Computed values

* Cd3Pd3P2 (Pm, #6): PET-OMAD-S (machine-learned potential) (remark: without LO-TO splitting) highest Γ-point phonon frequency 364 cm^-1
* HfGeO4 (P-4m2, #115): MACE-MPA-0+D3(BJ) (machine-learned potential) average volume per atom 11 Å³ per atom [measured: HfGeO4 (I41/a): volume = 10.34 Å³/atom (diffraction)]
* alpha-AlLiO2 (R-3m, #166), +1.2% biaxial strain in the (0001) plane: rigid-ion Morse (force field) average volume per atom 8 Å³ per atom [measured: unstrained AlLiO2 (P41212): volume = 10.52 Å³/atom (diffraction)]
* Si7C3Ge4 (R3m, #160), -3% biaxial strain in the (0001) plane: r2SCAN density of states N(E) averaged over approximately E_F ± 0.4 eV 0.170 states/eV per atom
* BaSe3 (P-42_1m, #113), +0.75% biaxial strain in the (001) plane: PET-OMAD-S (machine-learned potential) average volume per atom 27 Å³ per atom [measured: unstrained BaSe3 (P-421m): volume = 28.15 Å³/atom (diffraction)]
* Cd4Hg2SSe5 (P3m1), +0.8% biaxial strain in the (11-20) plane: PBE strain-induced change in total energy 0.613 meV atom⁻¹, mean biaxial stress (tension positive) 0.495 GPa
* SnZrPb2O6 (Fm-3m, #225), at 5 GPa: AM05 average volume per atom 13 Å³ per atom
* Au3Pd2 (P4/mmm, #123): PBE (remark: doubtful) density of states N(E) averaged over approximately E_F ± 0.2 eV 0.448 states/eV per atom
* MgSnAs2 (R3m): HSEsol calculated E_g 0.0 eV
* hexagonal diamond Si, +0.5% biaxial strain in the (10-10) plane: LDA (remark: without LO-TO splitting) highest Γ-point phonon frequency 511 cm^-1 [measured: unstrained Si (4-layer polytype, P63/mmc): highest zone-centre phonon = 516 cm⁻¹ (powder, Raman at room temperature)]
* AlZnPdLu (F-43m, #216): MACE-MPA-0 (machine-learned potential) longitudinal sound velocity v_l (polycrystalline) 3.713 km s⁻¹, transverse sound velocity v_t of the polycrystalline aggregate 1.249 km s⁻¹, Θ_D (elastic) 162.7 K
* Mg2SnSiO6 (R3), +3% uniaxial strain along [0001], other dimensions held: LDA orientationally averaged effective hole mass (harmonic average) 2.148 m_0